Task: estimate the DFT-r2SCAN result for TaNiAl₂ (I4/mmm) (remark: without LO-TO splitting).
Answer: highest Γ-point phonon frequency 329 cm-1

Task: estimate the rigid-ion Morse (force field) result for TiO2 (P42/nmc) (on the lattice of ZrO2) (remark: without LO-TO splitting).
Answer: highest Γ-point phonon frequency 835 cm-1
In the lab, unstrained TiO2 (rutile, P42/mnm) shows a highest zone-centre phonon of 826 cm⁻¹ (B2g, highest Raman-active mode).

Task: estimate the DFT-PBE result for HgAsSe₂ (R3̄m) (remark: without LO-TO splitting).
Answer: highest Γ-point phonon frequency 183 cm-1

Task: estimate the DFT-PBEsol result for SiO2 (Cc) (remark: without LO-TO splitting).
Answer: highest Γ-point phonon frequency 1230 cm-1
Experimentally, SiO2 (rutile (stishovite), P42/mnm) has a highest zone-centre phonon of 967 cm⁻¹ (Raman scattering).

Task: estimate the PET-OMat-S (machine-learned potential) result for RuNi (P4/mmm) (+3% uniaxial strain along [100]) (remark: without LO-TO splitting).
Answer: highest Γ-point phonon frequency 228 cm-1

Q: What does DFT-PBE give for La₃C₂I (P3̄m1) (remark: without LO-TO splitting)?
A: The highest Γ-point phonon frequency is 440 cm-1.

Q: What does PET-MAD-S 1.6+D3(BJ) (machine-learned potential) give for W2MoS6 (P3m1) (+3% biaxial strain in the (0001) plane, other dimensions held) (remark: without LO-TO splitting)?
A: The highest Γ-point phonon frequency is 426 cm-1.

Q: What does DFT (LDA) give for a freestanding sheet of WS₂ (biaxial in-plane strain ε = -1.5%) (remark: without LO-TO splitting)?
A: The highest Γ-point phonon frequency is 449 cm-1.

Q: What does MACE-MPA-0 (machine-learned potential) give for MgCuO₂ (P6̄m2) (remark: without LO-TO splitting)?
A: The highest Γ-point phonon frequency is 496 cm-1.

Q: What does optB86b-vdW give for rock-salt ZrN (Fm3̄m) (remark: without LO-TO splitting)?
A: The highest Γ-point phonon frequency is 494 cm-1.

Q: What does SevenNet-l3i5 (machine-learned potential) give for Al₃Te₂S (P3̄m1) (remark: without LO-TO splitting)?
A: The highest Γ-point phonon frequency is 254 cm-1.

Q: What does SevenNet-0 (machine-learned potential) give for Pb2ZrTiO6 (P4/mmm) (remark: without LO-TO splitting)?
A: The highest Γ-point phonon frequency is 713 cm-1.

Q: What does DFT-r2SCAN give for Na2NiO2 (Immm) (remark: without LO-TO splitting)?
A: The highest Γ-point phonon frequency is 615 cm-1.

Task: estimate the PET-MAD-S 1.6 (machine-learned potential) result for LaPt₂GeSn (Pmm2) (remark: without LO-TO splitting).
Answer: highest Γ-point phonon frequency 208 cm-1

Task: estimate the RPBE result for L12 Pd₃Au (Pm3̄m) (remark: without LO-TO splitting).
Answer: highest Γ-point phonon frequency 181 cm-1

Task: estimate the DFT-PBE result for Ti₄C₃N (Pm3̄m) (remark: without LO-TO splitting).
Answer: highest Γ-point phonon frequency 590 cm-1

Task: estimate the PBE+D3(BJ) result for ordered AlTe₀.₅Se₀.₂₅S₀.₂₅ (P3m1) (remark: without LO-TO splitting).
Answer: highest Γ-point phonon frequency 456 cm-1

Q: What does EAM (force field) give for CoPtPdAg (Pmmm) (remark: without LO-TO splitting)?
A: The highest Γ-point phonon frequency is 228 cm-1.

Q: What does SevenNet-l3i5 (machine-learned potential) give for SrHfP₂ (R3̄m) (under 1 GPa) (remark: without LO-TO splitting)?
A: The highest Γ-point phonon frequency is 306 cm-1.

Task: estimate the MACE-MPA-0+D3(BJ) (machine-learned potential) result for Al8P3As5 (P2) (remark: without LO-TO splitting).
Answer: highest Γ-point phonon frequency 410 cm-1

Q: What does DFT-r2SCAN give for RuNiSi₂ (P2₁) (remark: without LO-TO splitting)?
A: The highest Γ-point phonon frequency is 439 cm-1.

Q: What does DFT (LDA) give for 1T-HfS₂ ((0001)-plane biaxial strain: +1%, cell clamped out of plane) (remark: without LO-TO splitting)?
A: The highest Γ-point phonon frequency is 328 cm-1.
In the lab, unstrained HfS2 (P-3m1) shows a highest zone-centre phonon of 338 cm⁻¹ (Raman at room temperature).

Task: estimate the Stillinger-Weber (force field) result for ordered Cd₀.₅Hg₀.₅Te (P3m1) (-2% strain applied along the [112̄0] axis) (remark: without LO-TO splitting).
Answer: highest Γ-point phonon frequency 199 cm-1

Task: estimate the DFT-PBEsol result for TiOSe (F4̄3m) (cell parameters taken from ZrOSe) (remark: without LO-TO splitting).
Answer: highest Γ-point phonon frequency 213 cm-1

Q: What does SevenNet-0 (machine-learned potential) give for InB₃Al₂N₆ (P3m1) (remark: without LO-TO splitting)?
A: The highest Γ-point phonon frequency is 1211 cm-1.

Q: What does DFT-r2SCAN give for Al4P2AsSb (Pmm2) (-3% biaxial strain in the (010) plane) (remark: without LO-TO splitting)?
A: The highest Γ-point phonon frequency is 436 cm-1.

Task: estimate the DFT-PBEsol result for vacancy-ordered double perovskite Cs₂TeCl₆ (under 1 GPa) (remark: without LO-TO splitting).
Answer: highest Γ-point phonon frequency 285 cm-1
Experiment gives Cs2TeCl6 (Fm-3m) at ambient pressure a highest zone-centre phonon of 289 cm⁻¹ (single crystal, Raman).

Q: What does PBE+D3(BJ) give for TaSTe (R3m) (remark: without LO-TO splitting)?
A: The highest Γ-point phonon frequency is 338 cm-1.

Task: estimate the SevenNet-l3i5 (machine-learned potential) result for Ag₂AuCl₃ (P3̄m1) (remark: without LO-TO splitting).
Answer: highest Γ-point phonon frequency 158 cm-1

Q: What does PET-MAD-S 1.6 (machine-learned potential) give for Ga₃Al₃NAs₅ (Pm) (remark: without LO-TO splitting)?
A: The highest Γ-point phonon frequency is 610 cm-1.

Q: What does MACE-MPA-0 (machine-learned potential) give for TaAsO (C2/m) (remark: without LO-TO splitting)?
A: The highest Γ-point phonon frequency is 679 cm-1.

Q: What does MACE-MPA-0 (machine-learned potential) give for ordered CoGe₀.₁₂₅Si₀.₈₇₅ (R3) (remark: without LO-TO splitting)?
A: The highest Γ-point phonon frequency is 419 cm-1.